Computed values

β-mercury sulfide, +0.5% uniaxial deformation along [001] by optPBE-vdW (remark: without LO-TO splitting) -> highest zone-center phonon frequency 152 cm-1; vs observed: HgS (F-43m): highest zone-centre phonon 177 cm⁻¹ (film, optical spectra)